{"compound": "lanthanum titanium niobium oxide (La2TiNbO7)", "space_group": "Ama2, no. 40", "method": "LDA", "net spin moment [Bohr magnetons per atom]": 0.09}
{"compound": "sodium potassium chromium fluoride (Na2KCrF6)", "space_group": "Fm-3m, no. 225", "method": "MS2", "net spin moment [Bohr magnetons per atom]": 0.30}
{"compound": "cadmium molybdenum chloride (CdMoCl6)", "space_group": "R-3m, no. 166", "method": "rev-vdW-DF2", "net spin moment [Bohr magnetons per atom]": 0.25}
{"compound": "indium chromium gallium oxide (In2Cr2Ga2O9)", "space_group": "Pbam, no. 55", "method": "r²SCAN", "net spin moment [Bohr magnetons per atom]": 0.40}
{"compound": "chromium bismuth molybdenum antimonide (CrBiMoSb3)", "space_group": "Pm, no. 6", "system": "-2.4% uniaxial strain along [100]", "method": "GGA-PBEsol", "net spin moment [Bohr magnetons per atom]": 0.50}
{"compound": "RbFeTe2", "space_group": "C2/c", "system": "+0.75% biaxial strain in the (100) plane", "method": "r²SCAN", "net spin moment [Bohr magnetons per atom]": 0.00}
{"compound": "Mn3Ga", "space_group": "Pm-3n", "expt.": "Mn3Ga (D0_22, I4/mmm): saturation moment per atom = 0.1 μB", "method": "PW91", "remark": "not the ground state; doubtful", "net spin moment [Bohr magnetons per atom]": 0.24}
{"compound": "Fe-Co-Pt-Ni compound FeCoPtNi", "space_group": "Pmmm, no. 47", "system": "-1% biaxial strain in the (001) plane", "expt.": "unstrained FeCoPtNi (alloy, Fm-3m): saturation moment per atom = 1.452 μB (50 K, isothermal magnetization)", "method": "GGA-PBE", "net spin moment [Bohr magnetons per atom]": 1.39}
{"compound": "InCrO3", "space_group": "R3c", "method": "vdW-DF2", "net spin moment [Bohr magnetons per atom]": 0.60}
{"compound": "barium manganese lead antimonide (BaMnPbSb)", "space_group": "Imm2, no. 44", "method": "vdW-DF-cx", "net spin moment [Bohr magnetons per atom]": 0.01}
{"compound": "Co2SrAs2O8", "space_group": "P-1, no. 2", "method": "r²SCAN", "net spin moment [Bohr magnetons per atom]": 0.00}
{"compound": "Mn-Co-Ni compound Mn3CoNi8", "space_group": "P4/mmm, no. 123", "method": "LDA", "net spin moment [Bohr magnetons per atom]": 0.94}
{"compound": "Fe-Co-Ag compound Fe2Co3Ag3", "space_group": "P4mm, no. 99", "system": "-0.75% uniaxial strain along [001]", "method": "GGA-PBEsol", "net spin moment [Bohr magnetons per atom]": 1.29}
{"compound": "VMoS2Se2", "space_group": "P3m1, no. 156", "method": "PBE+D3(BJ)", "net spin moment [Bohr magnetons per atom]": 0.13}
{"compound": "Fe-Co-Mn compound Fe3Co2Mn", "space_group": "P-3m1, no. 164", "method": "AM05", "net spin moment [Bohr magnetons per atom]": 2.10}
{"compound": "Mn2AsPS6", "system": "two-dimensional crystal, +3% biaxial strain in its plane", "method": "GGA-PBEsol", "net spin moment [Bohr magnetons per atom]": 0.40}